crystal  symmetry  method  length of lattice vector a [Å]  unit-cell edge length b [Å]  lattice parameter c [Å]  angle between the a and c axes [degrees]  measured
chromium(III) chloride (CrCl₃)  #12  r2SCAN+U+rVV10  5.976  10.345  6.086  108.55  a = 5.959, b = 10.321, c = 6.114 Å (monoclinic layered, 298 K, single crystal diffraction, on the paper's own axes)